First-principles data

r2SCAN+rVV10 run on TaAl (Fd3̄m, no. 227) finished: volume = 16.5 Å³ per atom
r2SCAN+rVV10 run on Ba₂Mg₃O₅ (Pmmn, no. 59) finished: volume = 13.8 Å³ per atom
DFT-r2SCAN run on MgRh (P4/nmm, no. 129), no spin finished: volume = 16.5 Å³ per atom [experimental value: MgRh (Pm-3m): volume = 14.88 Å³/atom (diffraction)]
HSE06+D3 run on ordered GeSe₀.₈S₀.₂ (C2/m, no. 12) finished: volume = 22.2 Å³ per atom
r2SCAN+rVV10 run on Au₂HfS₃ (Pm, no. 6) finished: volume = 21.5 Å³ per atom
DFT-r2SCAN run on BaV₄TlAs₄ (P4/mmm, no. 123) finished: volume = 22.2 Å³ per atom
DFT-r2SCAN run on zinc-blende GaN (F-43m) finished: volume = 11.4 Å³ per atom [experimental value: GaN (P63mc): volume = 11.52 Å³/atom (diffraction)]
DFT-r2SCAN run on Ta3CoB4 (C2/m) finished: volume = 10.4 Å³ per atom
DFT-r2SCAN run on InOsO4 (P21/c) finished: volume = 11.8 Å³ per atom
rev-vdW-DF2 run on PoTeSe (Pmn21) finished: volume = 35.1 Å³ per atom
r2SCAN+rVV10 run on YInHfTe₅ (P31m, no. 157) finished: volume = 33.6 Å³ per atom
r2SCAN+rVV10 run on Co₂NiGa₂ (I4/mmm, no. 139) finished: volume = 11.7 Å³ per atom
DFT-r2SCAN run on LaNi8 (R-3m) finished: volume = 13.3 Å³ per atom
DFT-r2SCAN run on Cs₅BaMg₆Mn₆Bi₁₂ (Pmmm, no. 47) finished: volume = 34.2 Å³ per atom
DFT-r2SCAN run on magnesium thioaluminate (Pna2₁, no. 33) finished: volume = 22.4 Å³ per atom [experimental value: MgAl2S4 (Pnma): volume = 19.10 Å³/atom (diffraction)]
r2SCAN+rVV10 run on HgBH₄ (P4₂/mnm, no. 136) finished: volume = 11.8 Å³ per atom